HSE06 hybrid DFT run on CmS2 [P21/m], ε = +1.6% along [001], all other strain components zero finished: theoretical band gap = 0.00 eV
GW (G0W0@HSE06) run on C10H10I4N2Pt [C2/m] finished: theoretical band gap = 2.45 eV
PBEsol+DMFT run on RuY2LiO6 [P21/c], in the unit cell of LiLa2RuO6 finished: theoretical band gap = 1.25 eV
DFT-LDA run on SnPtTe4 [C2/m] finished: theoretical band gap = 0.00 eV
vdW-DF-C09 run on NbOBrI2 [C2/m], ε_biax = +1% in the (010) plane, all other strains zero finished: theoretical band gap = 0.57 eV
TASK run on Na2Se5 [C2/m], +0.75% shear strain between [001] and [010] finished: theoretical band gap = 1.10 eV
HSE06 hybrid DFT run on SiBi4Te7 [P-3m1], P = 8 GPa finished: theoretical band gap = 0.25 eV
HSE06 hybrid DFT run on WGeO4 [Pnna] finished: theoretical band gap = 1.97 eV
optB86b-vdW run on Cr2TiS6 [C2/m], uniaxial strain ∥ [010]: +1.5% finished: theoretical band gap = 0.00 eV
LDA+U run on tetragonal Ti3Bi4O12, P = 5 GPa finished: theoretical band gap = 1.66 eV; vs expt.: Ti3Bi4O12 (phase not stated) at ambient pressure: band gap = 2.9 eV (photocatalyst sample)
DFT (PBEsol) run on CuCPS [R3m], R3m chemical order, 40% hetero-pairs finished: theoretical band gap = 0.34 eV
DFT (PBEsol) run on AgRbC2 [P4/mmm] finished: theoretical band gap = 2.45 eV
HSE06 hybrid DFT run on Na3PO4 [I-42m] finished: theoretical band gap = 5.75 eV
DFT-LDA run on AlInCu2Se4 [Fmm2] finished: theoretical band gap = 0.00 eV
BEEF-vdW run on SnZnAg2Se2Te2 [C2] finished: theoretical band gap = 0.00 eV
HSE06 hybrid DFT run on Au2Ni6La4SiGe7 [I-42m], +1% (001) biaxial strain finished: theoretical band gap = 0.00 eV
B1WC run on AgBC4N4 [P-43m], at 1.5 GPa finished: theoretical band gap = 5.76 eV
r2SCAN meta-GGA run on Ga2Ni4FeMn [P4/mmm], uniaxial strain ∥ [001]: +2% finished: theoretical band gap = 0.00 eV
optB88-vdW run on Ba2Cd2AsSbF2 [P4mm], on the lattice of Ba2Zn2AsSbF2 finished: theoretical band gap = 0.86 eV
M06-SX run on SnS [P21/m], on the lattice of SnSe finished: theoretical band gap = 1.66 eV; vs expt.: unstrained SnS (Pnma): band gap = 1.06 eV (single crystal, 300 K, indirect, XPS and IPES)
HSE06 hybrid DFT run on Ga2Pd2RhIrHf2 [P-4m2] finished: theoretical band gap = 0.00 eV
HSE06 hybrid DFT run on L12 Pd3Pu (remark: not the ground state) finished: theoretical band gap = 0.00 eV; vs expt.: band gap = 0 eV (AuCu3 type, a metal, no gap)
HSE06+D3 run on C14H4S12 [P-1], at 6 GPa finished: theoretical band gap = 1.47 eV
r2SCAN meta-GGA run on MnS2 [Fd-3m] (remark: doubtful: the gap is so narrow that the bands may be crossed or inverted) finished: theoretical band gap = 0.02 eV; vs expt.: MnS2 (Pa-3): band gap = 2.0 eV (approximate value quoted from Zhou et al.)
HSE06@PBE run on Zn2HgCdTe4 [Cm], -1% (001) biaxial strain finished: theoretical band gap = 1.13 eV
DD-PBE0 run on C5H3At2N [Fmm2], in the unit cell of C5H3I2N finished: theoretical band gap = 3.96 eV
DFT (PBEsol) run on SnPtCd2 [Cmc21], uniaxial strain ∥ [001]: +1% finished: theoretical band gap = 0.00 eV
DFT-LDA run on AuSrO2 [C2/m], uniaxial strain ∥ [010]: -0.5% finished: theoretical band gap = 1.47 eV
M05-2X run on C10H6S2 [P-1], P = 1 GPa finished: theoretical band gap = 5.58 eV
HSE06 hybrid DFT run on Lu3NbO7 [Pnma] finished: theoretical band gap = 4.54 eV; vs expt.: Lu3NbO7 (alloy, Fm-3m): band gap = 3.8 eV (absorption edge in optical transmission)
HSE06 hybrid DFT run on Ni5Al [Pmmn] finished: theoretical band gap = 0.00 eV
B3PW91 run on Hg2MgSTe2 [I-4m2] finished: theoretical band gap = 1.26 eV